C6H6N10O10 (P21/c): calculated and measured properties

Volume. Calculations give 10.49 Å³/atom with r2SCAN+rVV10. Experiment gives 11.43 Å³/atom (298 K, diffraction).